Calculated properties

formula; symmetry; system; experimental value; method; remark; highest-frequency Γ mode without LO–TO splitting [cm-1]
La2TiNbGe2; P-4m2; +1% biaxial strain in the (001) plane; -; HISS; without LO-TO splitting; 262
Ti4RuPd; P4/mmm, tetragonal; -; -; PET-OMat-S (machine-learned potential); without LO-TO splitting; 323
Cd5ZnSSe5; R3, rhombohedral; -; -; PBEsol; without LO-TO splitting; 271
InGa3AlAs2Sb3; Cm; at 1.5 GPa; -; PBEsol; without LO-TO splitting; 331
ZnWO4 (zinc tungstate); P2/c, monoclinic; -; highest zone-centre phonon = 906 cm⁻¹ (Raman spectroscopy); HISS; without LO-TO splitting; 962
In4N3As; Pm, monoclinic; fixed In4N3P cell; -; PET-OMat-S (machine-learned potential); without LO-TO splitting; 515
Hf2V2CN3; P4/mmm, tetragonal; -; -; PBEsol; without LO-TO splitting; 711
K2HOCl; P21/m; -1% uniaxial strain along [001]; -; r²SCAN; without LO-TO splitting; 3777